Relaxed structures from a DFT study of As on O's site in Ga2O3 (C2/m)

They can include metastable forms and reference structures, such as a clean host or a free molecule. Learned potentials proposed many of the starting structures, and made any amorphous part.

A periodic cell (AsGa32O47, charge -1), relaxed in r2SCAN with forces of up to 0.53 eV/Å left:
80
Lattice="7.5168 1.5199 -5.6385 -6.1282 7.5993 -0.0024 4.7396 7.5993 5.6432" pbc="T T T"
Ga 5.369 3.061 -4.55
Ga 5.301 6.054 -4.628
O 1.155 7.599 -4.273
O 7.266 3.052 -4.222
Ga 8.246 4.596 -3.957
Ga 2.147 6.076 -3.966
Ga 2.147 9.127 -3.945
O 4.688 7.497 -3.525
O 4.974 1.516 -3.44
O 4.949 4.551 -3.416
O 2.566 3.042 -2.233
O 2.585 6.071 -2.18
O 8.977 7.486 -2.216
O 2.57 9.114 -2.159
O 2.567 12.15 -2.175
As 6.57 9.098 -1.857
Ga 5.419 4.486 -1.651
Ga 5.209 7.39 -1.722
Ga -0.721 9.08 -1.658
Ga 5.223 10.831 -1.736
Ga -0.709 6.065 -1.637
O 0.318 7.579 -1.539
O 0.283 4.558 -1.36
O 6.4 5.987 -1.367
O 6.388 12.247 -1.407
O 0.282 10.583 -1.35
Ga 2.208 1.528 -1.069
Ga 2.182 4.555 -1.047
Ga 8.33 6.08 -1.025
Ga 2.15 7.589 -0.988
Ga 8.614 9.116 -0.975
Ga 2.165 10.633 -1
O 4.079 4.542 -0.357
O -2.055 6.073 -0.365
O -2.062 9.13 -0.381
O 4.01 7.539 -0.311
O 10.358 9.126 -0.294
O 4.023 10.698 -0.321
O 4.122 13.66 -0.308
O 1.993 3.086 0.306
O -4.103 7.603 0.31
O 8.147 13.632 0.299
O 1.993 6.062 0.381
O 8.252 7.544 0.398
O 2.021 9.12 0.387
O 8.251 10.685 0.383
O 2.002 12.164 0.374
O -0.252 7.607 1.022
Ga 3.924 9.13 1.037
Ga -2.228 10.655 1
Ga 3.881 6.082 1.066
Ga -2.23 7.596 1.09
Ga 3.934 12.168 1.061
Ga 3.988 15.159 1.109
O 5.852 9.118 1.314
O -0.319 4.588 1.444
O 5.811 6.079 1.373
O -0.326 10.604 1.406
O 5.861 12.168 1.387
Ga 6.842 7.589 1.618
Ga 6.853 10.639 1.625
Ga 0.665 6.127 1.744
Ga 0.675 9.079 1.733
Ga 0.662 12.145 1.668
O -2.824 9.21 2.104
O 3.571 4.557 2.185
O 3.585 7.623 2.21
O 3.621 10.651 2.198
O 3.571 13.654 2.233
O 1.445 9.231 3.414
O 1.193 12.163 3.422
O 1.168 15.206 3.403
Ga 4.103 7.63 3.956
Ga 4.018 10.648 3.976
Ga -2.13 12.232 3.966
O -1.074 13.703 4.236
O 5.053 9.153 4.257
Ga 0.797 10.635 4.581
Ga 0.822 13.678 4.575
O 2.746 10.66 5.326

A periodic cell (AsGa32O47, charge +1), relaxed in r2SCAN with forces of up to 0.25 eV/Å left:
80
Lattice="7.5168 1.5199 -5.6385 -6.1282 7.5993 -0.0024 4.7396 7.5993 5.6432" pbc="T T T"
O 3.403 6.059 -5.342
Ga 5.356 3.076 -4.565
Ga 5.297 6.061 -4.647
O 7.249 3.074 -4.256
O 1.114 7.592 -4.19
Ga 2.13 6.074 -3.984
Ga 2.093 9.136 -3.96
O 4.73 7.54 -3.538
O 4.979 1.519 -3.444
O 4.923 4.572 -3.436
O 2.572 3.032 -2.266
O 2.583 6.103 -2.188
O 8.893 7.542 -2.201
O 2.517 9.126 -2.167
O 2.582 12.164 -2.192
Ga 5.114 7.309 -1.765
Ga 5.122 10.932 -1.767
Ga 5.398 4.483 -1.672
Ga -0.743 9.087 -1.672
Ga -0.719 6.071 -1.648
As 6.465 9.113 -1.502
O 0.287 4.573 -1.382
O 6.385 5.994 -1.401
O 0.257 10.591 -1.361
O 6.38 12.255 -1.442
O 0.219 7.592 -1.203
Ga 2.2 1.544 -1.071
Ga 2.179 4.56 -1.083
Ga 8.316 6.082 -1.02
Ga 2.119 7.61 -1.016
Ga 8.683 9.135 -1.044
Ga 2.127 10.656 -1.013
O 4.056 4.567 -0.373
O -2.049 6.118 -0.343
O 3.976 7.554 -0.327
O -2.057 9.105 -0.349
O 10.393 9.132 -0.308
O 3.977 10.696 -0.333
O 4.11 13.674 -0.322
O 1.999 3.087 0.289
O -4.157 7.613 0.295
O 8.25 10.675 0.346
O 1.963 6.103 0.378
O 8.248 7.569 0.362
O 1.963 9.107 0.391
O 1.989 12.181 0.367
Ga -2.328 7.609 1.041
Ga 3.892 9.134 1.005
O 5.919 9.122 0.96
Ga -2.243 10.677 0.988
Ga 3.878 6.093 1.056
Ga 3.918 12.18 1.06
Ga 3.974 15.174 1.08
O -0.325 4.589 1.42
O 5.802 6.101 1.359
O -0.346 10.633 1.389
O 5.852 12.162 1.361
Ga 6.857 7.593 1.595
Ga 6.864 10.648 1.598
Ga 0.728 3.075 1.662
Ga 0.703 6.07 1.731
Ga 0.69 9.159 1.733
Ga 0.653 12.173 1.666
O -0.457 7.611 1.883
O -2.8 9.196 2.098
O 3.533 4.577 2.183
O 3.612 7.644 2.198
O 3.63 10.636 2.175
O 3.571 13.68 2.232
O 1.365 9.204 3.433
O 1.202 12.17 3.416
O 1.141 15.23 3.38
Ga 4.144 7.643 3.95
Ga 4.017 10.665 3.962
Ga -2.132 12.254 3.961
O 5.076 9.181 4.164
O -1.071 13.704 4.255
Ga 0.788 10.659 4.592
Ga 0.818 13.685 4.562
O 2.736 10.669 5.296

A periodic cell (AsGa32O47, charge +7), relaxed in r2SCAN with forces of up to 0.16 eV/Å left:
80
Lattice="7.5168 1.5199 -5.6385 -6.1282 7.5993 -0.0024 4.7396 7.5993 5.6432" pbc="T T T"
Ga 5.668 3.02 -4.781
Ga 5.271 6.04 -4.7
O 7.359 2.981 -4.158
O 1.062 7.552 -4.245
Ga 2.11 6.021 -4.072
Ga 8.293 4.544 -3.956
Ga 2.146 8.996 -4.019
Ga 3.214 3.166 -3.643
O 4.725 4.41 -3.563
O 4.733 1.701 -3.55
O 4.926 7.58 -3.518
O 2.539 6.09 -2.274
O 8.684 7.538 -2.266
O 2.732 9.233 -2.22
O 2.864 11.855 -2.216
O 2.661 3.03 -1.978
Ga 4.167 10.449 -2.029
Ga 5.306 4.697 -1.78
Ga -0.615 6.11 -1.726
Ga 5.33 7.673 -1.721
Ga -0.868 9.12 -1.74
Ga 5.377 13.613 -1.659
O 5.815 9.567 -1.63
O 6.403 6.148 -1.51
O 0.288 7.707 -1.471
O 0.062 10.703 -1.524
O 0.311 4.571 -1.398
O 6.353 12.013 -1.29
Ga 8.61 9.073 -1.209
Ga 2.17 1.491 -0.961
Ga 2.164 4.63 -1.034
Ga 8.27 6.16 -0.989
Ga 2.184 7.565 -1.048
Ga 1.765 10.654 -0.935
O -2.017 5.99 -0.49
O 4.078 4.708 -0.398
O 4.028 7.668 -0.368
O 10.326 9.12 -0.367
O 4.034 13.647 -0.342
O -2.014 9.084 -0.238
O 4.258 10.823 -0.164
As 6.077 10.704 -0.053
O 7.881 10.482 0.101
O 8.172 13.627 0.241
O 1.986 6.097 0.337
O 8.145 7.69 0.259
O 1.972 9.193 0.29
O 1.888 12.181 0.258
O 2.117 2.989 0.447
O -4.027 7.583 0.362
Ga -2.117 7.39 0.787
Ga -2.132 10.827 0.804
Ga 3.912 15.201 0.988
Ga 3.891 6.143 1.057
Ga 3.809 9.115 1.128
O 5.822 9.288 1.091
Ga 3.662 12.217 1.13
O 5.803 6.222 1.312
O -0.348 10.636 1.348
O -0.35 4.441 1.415
O -0.352 7.555 1.4
O 6.158 11.848 1.364
Ga 0.631 6.007 1.61
Ga 6.822 7.735 1.602
Ga 0.612 9.095 1.618
Ga 0.529 12.243 1.609
O 3.62 4.535 2.184
O 3.526 7.625 2.229
O 3.477 10.669 2.212
O 3.526 13.741 2.185
O 1.171 12.157 3.31
O 1.18 9.089 3.358
O 1.139 15.265 3.39
Ga 4.177 7.557 3.937
Ga 4.095 10.646 3.934
O 5.045 9.125 4.295
O -1.086 13.591 4.269
Ga 0.883 10.67 4.408
Ga 0.816 13.653 4.457
O 2.705 10.556 5.243

A periodic cell (AsGa64O95, charge +7), relaxed in r2SCAN:
160
Lattice="0 -12.1589 0 10.8679 0 5.6456 -2.7772 -6.0795 11.2817" pbc="T T T"
O -0.324 -4.576 1.393
O -0.323 -1.49 1.447
O -0.117 -10.649 1.515
O -0.307 -7.691 1.473
Ga 0.792 -12.239 1.66
Ga 0.842 -9.089 1.691
Ga 0.665 -6.1 1.679
Ga 0.673 -3.06 1.667
O 3.569 -7.681 2.229
O 3.555 -1.452 2.183
O 3.518 -4.557 2.255
O 1.53 -9.465 3.427
O 1.18 -3.006 3.441
O 1.343 -12.067 3.475
O 1.176 -6.116 3.458
Ga 2.787 -10.871 3.646
Ga 3.992 -7.643 4.016
Ga 4.05 -4.549 4.011
Ga 3.95 -1.48 3.967
O 4.441 -11.706 4.058
O 4.997 -6.119 4.281
O 4.986 -2.96 4.283
O 4.987 -9.243 4.41
Ga 7.233 -12.196 4.486
Ga 7.022 -9.059 4.456
Ga 6.914 -6.057 4.595
Ga 0.829 -4.541 4.588
Ga 6.9 -3.044 4.608
Ga 0.782 -13.735 4.665
Ga 0.769 -7.481 4.725
Ga 0.381 -10.622 4.765
O 2.653 -13.613 5.311
O 8.962 -12.126 5.29
O 8.851 -9.183 5.284
O 2.657 -7.656 5.336
O 8.821 -6.091 5.295
O 2.7 -4.552 5.31
O 8.808 -3.01 5.298
O 2.88 -10.458 5.507
As 4.693 -10.569 5.633
O 6.494 -10.796 5.79
O 6.774 -1.428 5.932
O 0.601 -12.086 5.983
O 0.524 -9.115 5.955
O 6.79 -7.659 5.951
O 0.648 -6.057 6.041
O 6.757 -4.549 6
O 0.644 -3.022 6.014
Ga 9.064 -10.642 6.538
Ga 8.662 -7.558 6.63
O 4.434 -12.019 6.735
Ga 2.564 -6.041 6.702
Ga 8.634 -4.558 6.708
Ga 2.545 -3.047 6.696
Ga 8.652 -1.558 6.662
Ga 2.434 -12.181 6.817
Ga 2.29 -9.072 6.815
O -1.68 -13.7 7.005
O 4.767 -9.426 7.03
O -1.698 -7.537 7.007
O 4.459 -6.118 7.016
O 4.446 -2.983 7.012
O -1.698 -4.542 7.073
Ga -0.678 -15.201 7.347
Ga 5.436 -13.603 7.253
Ga -0.778 -12.157 7.339
Ga -0.849 -9.101 7.347
Ga 5.473 -7.63 7.282
Ga 5.415 -4.542 7.303
Ga -0.686 -6.041 7.353
Ga 6.621 -10.504 7.681
O 8.114 -11.956 7.751
O 8.111 -9.263 7.772
O 8.298 -6.117 7.848
O 2.162 -13.69 7.862
O 2.099 -10.624 7.888
O 2.191 -7.568 7.867
O 2.192 -4.55 7.873
O 8.286 -3.002 7.857
O 5.887 -13.61 9.026
O -0.206 -9.147 9.047
O -0.191 -15.189 9.127
O -0.221 -12.137 9.071
O 5.897 -7.65 9.061
O -0.216 -6.071 9.136
O 5.897 -4.551 9.063
O 5.955 -10.649 9.283
Ga 2.687 -13.661 9.615
Ga 8.614 -12.188 9.581
Ga 8.625 -9.048 9.61
Ga 2.719 -7.604 9.619
Ga 8.796 -6.064 9.623
Ga 2.7 -4.548 9.628
Ga 8.799 -3.02 9.63
Ga 2.613 -10.631 9.671
O 9.592 -10.618 9.719
O 9.781 -13.593 9.823
O 3.646 -12.13 9.84
O 9.796 -7.649 9.824
O 3.652 -9.139 9.878
O 9.794 -4.546 9.916
O -2.456 -16.693 10.023
O 3.643 -15.177 9.976
O -2.449 -7.614 9.962
O 3.649 -6.079 9.972
Ga 5.576 -15.182 10.196
Ga -0.574 -13.633 10.211
Ga -0.552 -7.655 10.193
Ga 5.581 -6.073 10.21
Ga -0.538 -16.7 10.273
Ga 5.5 -12.185 10.322
Ga -0.59 -10.64 10.252
Ga 5.502 -9.099 10.343
O 7.447 -15.176 10.91
O 1.327 -13.604 10.888
O 1.328 -7.667 10.863
O 7.452 -6.079 10.915
O 1.393 -16.711 11.042
O 7.406 -12.194 10.957
O 1.273 -10.638 10.964
O 7.41 -9.076 10.973
O 5.36 -13.693 11.625
O -0.757 -9.092 11.649
O 5.361 -7.575 11.64
O 5.399 -4.557 11.614
O -0.616 -15.249 11.705
O -0.759 -12.195 11.67
O 5.351 -10.636 11.704
O -0.622 -6.003 11.727
Ga 1.28 -15.025 12.128
Ga 1.281 -6.246 12.101
Ga 7.269 -13.686 12.333
Ga 7.252 -7.57 12.341
Ga 7.276 -4.546 12.3
Ga 1.105 -12.129 12.382
Ga 7.219 -10.639 12.367
Ga 1.108 -9.16 12.36
O 9.163 -10.641 12.532
O 3.011 -12.164 12.645
O 3.007 -9.113 12.651
O 3.023 -15.221 12.793
O 3.021 -6.061 12.754
Ga 4.094 -16.724 12.906
Ga 4.037 -13.659 12.917
Ga 4.025 -7.616 12.915
Ga 3.994 -10.638 12.974
O 6.889 -15.2 13.485
O 6.933 -12.172 13.504
O 6.944 -9.095 13.508
O 6.895 -6.054 13.498
O 4.546 -16.723 14.7
O 4.522 -13.639 14.686
O 4.466 -10.623 14.742
O 4.474 -7.606 14.694
Ga 7.446 -15.191 15.212
Ga 7.544 -6.073 15.194
Ga 7.391 -12.155 15.274
Ga 7.38 -9.119 15.285
O 8.386 -13.677 15.623
O 8.387 -10.634 15.556

A periodic cell (AsGa32O47, charge +7), relaxed in HSE06 with forces of up to 0.23 eV/Å left:
80
Lattice="7.5168 1.5199 -5.6385 -6.1282 7.5993 -0.0024 4.7396 7.5993 5.6432" pbc="T T T"
O 3.451 5.957 -5.299
Ga 5.807 3.057 -4.852
Ga 5.312 6.071 -4.722
O 1.116 7.565 -4.163
O 7.431 2.992 -4.143
Ga 2.178 6.068 -3.952
Ga 2.206 9.015 -3.96
O 4.874 1.625 -3.507
Ga 3.549 2.973 -3.485
O 4.879 4.327 -3.504
O 4.933 7.564 -3.533
O 8.657 7.51 -2.257
O 2.808 6.149 -2.195
Ga 4.063 10.661 -2.16
O 2.465 3.054 -2.128
O 2.742 9.274 -2.146
O 2.683 12.001 -2.15
Ga 4.886 7.155 -1.813
Ga 5.389 4.488 -1.664
Ga -0.668 6.087 -1.66
Ga -0.743 9.008 -1.692
Ga 5.414 13.59 -1.588
O 6.334 6.033 -1.494
O 0.184 10.558 -1.498
O 0.354 4.608 -1.413
O 0.366 7.599 -1.449
Ga 8.641 8.996 -1.161
O 6.389 11.952 -1.173
Ga 2.178 1.503 -0.993
Ga 2.221 4.58 -0.969
Ga 8.252 6.099 -1.031
Ga 2.168 7.574 -0.913
Ga 1.823 10.621 -0.805
O -2.045 6.047 -0.428
O -2.047 9.071 -0.42
O 4.1 4.564 -0.346
O 4.034 7.654 -0.31
O 10.348 9.119 -0.346
O 4.377 10.694 -0.328
O 4.035 13.66 -0.312
As 6.067 10.918 0.236
O -4.066 7.548 0.318
O 8.149 7.706 0.252
O 7.822 10.63 0.338
O 1.944 12.172 0.331
O 2.089 3.044 0.393
O 2.04 6.059 0.389
O 1.995 9.149 0.398
Ga -2.173 7.553 0.937
O 5.823 9.332 1.037
Ga -2.151 10.636 0.986
Ga 3.969 15.178 1.019
Ga 3.907 6.043 1.14
Ga 3.835 9.09 1.129
Ga 3.704 12.286 1.183
O 5.817 6.182 1.304
O -0.3 7.543 1.322
O -0.259 10.641 1.284
O -0.342 4.463 1.383
O 5.772 12.138 1.4
Ga 0.625 6.013 1.616
Ga 6.795 7.718 1.555
Ga 0.784 3.065 1.672
Ga 0.57 9.084 1.717
Ga 0.56 12.227 1.667
O -2.383 9.07 2.113
O 3.544 10.672 2.172
O 3.479 13.789 2.243
O 3.666 4.484 2.265
O 3.606 7.604 2.25
O 1.028 15.274 3.345
O 1.131 12.148 3.391
O 1.049 9.035 3.492
Ga 4.167 10.673 3.897
Ga 4.237 7.543 3.957
O -1.078 13.569 4.33
O 5.02 9.135 4.352
Ga 0.891 10.669 4.505
Ga 0.83 13.699 4.505
O 2.75 10.578 5.218

A periodic cell (AsGa32O47, charge +6, net moment 1 μB), relaxed in HSE06 with forces of up to 0.17 eV/Å left:
80
Lattice="7.5168 1.5199 -5.6385 -6.1282 7.5993 -0.0024 4.7396 7.5993 5.6432" pbc="T T T"
O 3.469 5.984 -5.295
Ga 5.765 3.06 -4.848
Ga 5.32 6.08 -4.716
O 7.409 2.978 -4.165
O 1.109 7.525 -4.186
Ga 2.143 5.994 -3.988
Ga 2.178 8.989 -3.972
O 4.872 1.615 -3.484
Ga 3.525 2.969 -3.493
O 4.878 4.331 -3.484
O 4.956 7.573 -3.521
O 2.775 6.127 -2.217
O 8.611 7.558 -2.225
O 2.719 9.246 -2.168
Ga 4.023 10.652 -2.159
O 2.657 12.007 -2.167
O 2.492 3.051 -2.101
Ga 4.909 7.168 -1.804
Ga 5.395 4.481 -1.655
Ga -0.673 6.078 -1.677
Ga -0.741 9.016 -1.677
Ga 5.43 13.618 -1.604
O 6.335 6.03 -1.48
O 0.355 7.594 -1.454
O 0.202 10.559 -1.471
O 0.361 4.603 -1.431
O 6.443 12.075 -1.245
Ga 8.599 9.045 -1.103
Ga 2.183 1.5 -0.986
Ga 2.222 4.585 -0.971
Ga 8.258 6.115 -1.018
Ga 2.163 7.574 -0.933
Ga 1.847 10.631 -0.767
O -2.027 6.062 -0.417
O -2.039 9.083 -0.395
O 4.099 4.569 -0.342
O 4.027 7.646 -0.317
O 10.342 9.115 -0.339
O 4.223 10.711 -0.316
O 4.036 13.676 -0.342
As 6.11 10.774 0.043
O -4.065 7.551 0.332
O 8.142 7.697 0.288
O 7.967 10.612 0.325
O 1.948 12.194 0.336
O 2.081 3.042 0.396
O 2.027 6.064 0.383
O 1.984 9.133 0.401
Ga -2.168 7.565 0.949
Ga -2.156 10.651 1.007
Ga 3.955 15.163 1.02
Ga 3.902 6.051 1.137
Ga 3.837 9.097 1.149
Ga 3.787 12.235 1.126
O 5.791 9.287 1.182
O 5.808 6.171 1.327
O -0.3 7.559 1.332
O -0.26 10.66 1.307
O 5.822 12.028 1.272
O -0.335 4.478 1.388
Ga 0.63 6.031 1.637
Ga 6.769 7.718 1.586
Ga 0.763 3.055 1.663
Ga 0.576 9.098 1.727
Ga 0.593 12.237 1.678
O -2.4 9.081 2.13
O 3.506 10.67 2.188
O 3.528 13.736 2.214
O 3.622 4.509 2.255
O 3.57 7.596 2.252
O 1.177 12.181 3.395
O 1.076 15.268 3.367
O 1.083 9.059 3.486
Ga 4.167 10.671 3.889
Ga 4.206 7.555 3.955
O 5.027 9.132 4.338
O -1.068 13.602 4.312
Ga 0.896 10.697 4.499
Ga 0.837 13.708 4.52
O 2.769 10.599 5.227

A periodic cell (AsGa32O47, charge +5), relaxed in HSE06 with forces of up to 0.14 eV/Å left:
80
Lattice="7.5168 1.5199 -5.6385 -6.1282 7.5993 -0.0024 4.7396 7.5993 5.6432" pbc="T T T"
O 3.466 5.973 -5.32
Ga 5.32 5.978 -4.698
Ga 5.345 2.913 -4.529
O 7.228 2.921 -4.299
O 1.174 7.511 -4.162
Ga 2.228 6.035 -3.935
Ga 2.152 9.049 -3.941
O 4.944 7.569 -3.574
O 4.963 4.469 -3.494
O 4.974 1.4 -3.421
O 8.418 4.608 -2.302
O 2.68 3.031 -2.156
O 8.485 7.517 -2.166
O 2.869 6.157 -2.141
O 2.554 9.086 -2.139
Ga 4.056 12.455 -2.08
Ga 4.67 7.124 -1.878
Ga -0.632 6.017 -1.756
Ga 5.324 4.392 -1.706
Ga -0.721 9.01 -1.662
As 5.633 10.317 -1.588
O 0.4 4.549 -1.438
O 6.091 6.035 -1.429
O 0.233 10.546 -1.368
O 0.293 7.525 -1.307
O 6.518 11.836 -1.296
Ga 2.236 1.517 -1.033
Ga 2.243 4.524 -0.978
Ga 7.878 6.145 -0.98
Ga 8.589 9.002 -1.008
Ga 2.081 10.552 -1
Ga 2.124 7.617 -0.902
O 4.172 10.839 -0.65
O -1.997 6.015 -0.471
O 4.404 13.482 -0.546
O 4.096 4.528 -0.265
O 4.037 7.635 -0.251
O 10.332 8.984 -0.305
O -1.994 9.075 -0.272
O 2.028 12.171 0.237
O 8.173 7.528 0.34
O 2.084 3.02 0.422
O 2.039 6.043 0.438
O -4.009 7.636 0.402
O 2.067 9.144 0.422
O 8.248 10.479 0.354
Ga -2.147 7.477 0.887
Ga -2.098 10.606 0.966
Ga 4.114 12.175 0.962
Ga 3.938 6.071 1.095
Ga 4.035 15.131 1.068
Ga 3.944 9.021 1.194
O -0.338 4.543 1.273
O 5.878 9.127 1.253
O 5.846 6.058 1.402
O -0.254 10.594 1.384
O 5.974 12.123 1.45
Ga 0.553 2.984 1.459
O -0.361 7.603 1.478
Ga 0.735 12.131 1.584
Ga 0.614 6.048 1.67
Ga 6.836 7.6 1.673
Ga 0.711 9.081 1.702
Ga 6.931 10.589 1.713
O 3.645 10.661 2.095
O 3.609 13.605 2.118
O 3.604 7.528 2.301
O -2.408 12.04 2.403
O -2.641 9.386 2.54
O 0.776 12.071 3.449
O 1.244 15.229 3.42
O 1.199 8.968 3.458
Ga 4.124 10.646 3.887
Ga -1.279 12.13 3.945
Ga 4.143 7.598 4.047
O 5.1 9.142 4.221
O -0.931 13.792 4.447
Ga 0.933 13.736 4.579
Ga 0.95 10.468 4.657
O 2.781 10.601 5.187

A periodic cell (AsGa32O47, charge +4, net moment 1 μB), relaxed in HSE06 with forces of up to 0.10 eV/Å left:
80
Lattice="7.5168 1.5199 -5.6385 -6.1282 7.5993 -0.0024 4.7396 7.5993 5.6432" pbc="T T T"
O 3.449 6.004 -5.294
Ga 5.382 3.006 -4.603
Ga 5.29 5.992 -4.621
O 7.262 2.982 -4.277
O 1.161 7.596 -4.205
Ga 8.22 4.512 -3.972
Ga 2.17 6.1 -3.948
Ga 2.162 9.107 -3.903
O 4.938 1.479 -3.534
O 4.928 4.473 -3.455
O 4.959 7.562 -3.495
O 8.652 7.472 -2.389
O 2.63 3.101 -2.155
O 2.822 6.199 -2.171
O 2.524 12.144 -2.196
O 2.625 9.106 -2.134
Ga 4.744 7.094 -1.793
Ga 5.41 4.433 -1.665
Ga -0.729 6.074 -1.715
Ga -0.754 9.071 -1.738
Ga 5.237 10.74 -1.669
Ga 5.396 13.698 -1.627
O 0.332 4.603 -1.417
O 6.256 6.062 -1.426
O 0.265 7.582 -1.402
O 0.281 10.548 -1.403
O 6.374 12.146 -1.364
Ga 8.207 6.058 -1.105
Ga 2.286 1.583 -0.973
Ga 2.23 4.592 -1
Ga 2.094 7.657 -0.95
Ga 2.157 10.647 -1.037
As 7.288 9.182 -0.614
O -2.014 6.046 -0.369
O -2.008 9.112 -0.352
O 10.385 9.101 -0.431
O 3.995 13.789 -0.369
O 4.084 4.594 -0.336
O 4.042 10.677 -0.308
O 4.037 7.625 -0.19
O 1.996 6.104 0.348
O 7.863 7.725 0.286
O 1.977 12.219 0.336
O 2.063 3.059 0.4
O -4.082 7.593 0.375
O 1.996 9.137 0.391
O 7.953 10.532 0.374
Ga -2.222 7.58 1.017
Ga 4.051 15.188 1.028
Ga 3.882 6.054 1.098
Ga 3.857 9.178 1.093
Ga -2.233 10.68 1.076
Ga 3.86 12.216 1.073
O -0.352 4.441 1.281
O 5.822 9.156 1.32
O -0.36 10.726 1.339
O -0.344 7.586 1.405
O 5.8 12.257 1.435
Ga 0.535 5.989 1.495
O 5.756 6.109 1.468
Ga 0.53 9.183 1.517
Ga 0.668 12.205 1.667
Ga 6.733 7.593 1.791
Ga 6.693 10.728 1.829
O -2.531 9.09 2.212
O 3.598 10.678 2.227
O 3.486 13.744 2.171
O 3.537 4.582 2.251
O 3.495 7.629 2.461
O 1.137 9.21 3.273
O 1.202 12.157 3.416
O 1.115 15.227 3.503
Ga 1.923 7.574 3.579
Ga 4.036 10.688 4.011
Ga 4.466 7.623 4.159
O 5.158 9.252 4.256
O -0.995 13.588 4.341
Ga 0.785 10.679 4.528
Ga 0.896 13.642 4.625
O 2.643 10.511 5.252

A periodic cell (AsGa32O47, charge +3), relaxed in HSE06 with forces of up to 0.14 eV/Å left:
80
Lattice="7.5168 1.5199 -5.6385 -6.1282 7.5993 -0.0024 4.7396 7.5993 5.6432" pbc="T T T"
O 3.447 6.033 -5.315
Ga 5.315 5.986 -4.623
Ga 5.328 2.995 -4.527
O 7.234 2.989 -4.254
O 1.093 7.531 -4.249
Ga 2.116 6.028 -4.013
Ga 2.069 9.052 -3.971
O 4.904 7.481 -3.52
O 4.984 1.465 -3.414
O 4.954 4.506 -3.427
O 2.664 12.147 -2.27
O 2.54 2.977 -2.222
O 2.535 6.025 -2.207
O 2.521 9.039 -2.193
O 8.504 7.654 -2.15
Ga 4.526 12.338 -1.791
Ga 5.426 4.544 -1.671
Ga -0.676 6.044 -1.67
Ga 5.219 7.569 -1.716
Ga -0.697 9.084 -1.651
As 5.741 9.88 -1.565
O 0.271 4.503 -1.39
O 0.293 10.622 -1.373
O 6.391 12.394 -1.421
O 6.344 6.095 -1.307
O 0.273 7.564 -1.31
Ga 2.166 4.499 -1.097
Ga 2.182 10.519 -1.078
Ga 2.183 1.504 -1.039
Ga 8.246 6.151 -0.987
Ga 2.151 7.521 -1.049
Ga 8.485 9.161 -1.002
O 4.302 10.654 -0.654
O 4.083 4.521 -0.352
O -2 6.057 -0.365
O 4.004 13.551 -0.399
O 3.984 7.469 -0.286
O -1.999 9.085 -0.289
O 10.251 9.051 -0.305
O 2.132 12.024 0.228
O 2.089 2.975 0.37
O 1.966 5.976 0.393
O -4.049 7.634 0.424
O 8.129 7.571 0.4
O 2.064 9.101 0.391
O 8.18 10.574 0.377
Ga -2.117 10.596 0.914
Ga 3.815 6.009 0.981
Ga -2.203 7.54 1.078
Ga 4.009 12.17 1.073
Ga 3.94 15.146 1.071
Ga 3.872 8.96 1.158
O 5.81 9.02 1.229
O -0.309 4.494 1.407
O -0.249 10.626 1.391
O 5.873 12.098 1.358
O 5.805 5.904 1.547
O -0.332 7.583 1.487
Ga 0.913 12.052 1.517
Ga 0.692 2.989 1.581
Ga 0.627 6.034 1.684
Ga 6.801 7.524 1.714
Ga 0.704 9.079 1.696
Ga 6.799 10.547 1.652
O 3.614 10.598 2.128
O 3.549 13.626 2.208
O 3.619 4.398 2.275
O 3.574 7.453 2.274
O -2.419 9.036 2.476
Ga -0.942 12.409 3.246
O 1.03 12.16 3.373
O 1.225 9.124 3.454
O 1.21 15.214 3.452
Ga 4.061 7.563 4.044
Ga 4.001 10.602 3.953
O 5.02 9.108 4.233
O -0.953 13.787 4.387
Ga 0.748 10.577 4.667
Ga 0.923 13.756 4.707
O 2.681 10.6 5.265

A periodic cell (AsGa32O47, charge +7), relaxed in DD-RSH-CAM:
80
Lattice="7.5168 1.5199 -5.6385 -6.1282 7.5993 -0.0024 4.7396 7.5993 5.6432" pbc="T T T"
O 3.46 5.957 -5.279
Ga 5.81 3.064 -4.857
Ga 5.318 6.084 -4.738
O 7.439 2.996 -4.163
O 1.122 7.57 -4.166
Ga 2.203 9.022 -3.964
Ga 2.171 6.069 -3.949
O 4.883 1.619 -3.503
Ga 3.56 2.967 -3.483
O 4.893 4.305 -3.501
O 4.957 7.562 -3.536
O 8.618 7.508 -2.252
O 2.772 6.141 -2.188
Ga 4.039 10.666 -2.164
O 2.663 11.998 -2.152
O 2.495 3.051 -2.109
O 2.723 9.293 -2.149
Ga 4.896 7.148 -1.819
Ga 5.382 4.476 -1.663
Ga -0.662 6.081 -1.66
Ga -0.745 9.002 -1.689
Ga 5.424 13.602 -1.584
O 6.324 6.018 -1.492
O 0.167 10.551 -1.474
O 0.351 4.601 -1.408
O 0.36 7.594 -1.437
Ga 8.656 8.986 -1.159
O 6.401 11.975 -1.146
Ga 2.18 1.507 -0.99
Ga 2.218 4.569 -0.96
Ga 8.249 6.095 -1.026
Ga 2.161 7.558 -0.905
Ga 1.809 10.613 -0.8
O -2.048 6.051 -0.438
O -2.053 9.06 -0.425
O 10.351 9.131 -0.351
O 4.097 4.565 -0.343
O 4.019 7.649 -0.333
O 4.395 10.709 -0.341
O 4.031 13.666 -0.322
As 6.071 10.924 0.236
O -4.065 7.546 0.318
O 8.157 7.704 0.259
O 1.95 12.161 0.337
O 2.092 3.053 0.402
O 2.041 6.056 0.401
O 2.001 9.15 0.403
O 7.812 10.649 0.359
Ga -2.174 7.561 0.934
O 5.818 9.33 1
Ga -2.152 10.635 0.989
Ga 3.976 15.176 1.019
Ga 3.918 6.039 1.137
Ga 3.841 9.085 1.114
Ga 3.71 12.285 1.175
O 5.829 6.173 1.291
O -0.303 7.548 1.33
O -0.26 10.633 1.297
O -0.34 4.467 1.377
O 5.765 12.142 1.384
Ga 6.788 7.715 1.547
Ga 0.617 6.016 1.617
Ga 0.778 3.068 1.669
Ga 0.576 9.082 1.724
Ga 0.558 12.218 1.668
O -2.419 9.077 2.098
O 3.661 7.604 2.239
O 3.578 10.669 2.159
O 3.523 13.783 2.239
O 3.704 4.488 2.266
O 0.992 15.279 3.34
O 1.09 12.15 3.401
O 1.025 9.03 3.506
Ga 4.164 10.672 3.891
Ga 4.246 7.554 3.956
O 5.025 9.143 4.345
O -1.081 13.582 4.337
Ga 0.884 10.673 4.519
Ga 0.824 13.707 4.505
O 2.746 10.579 5.213
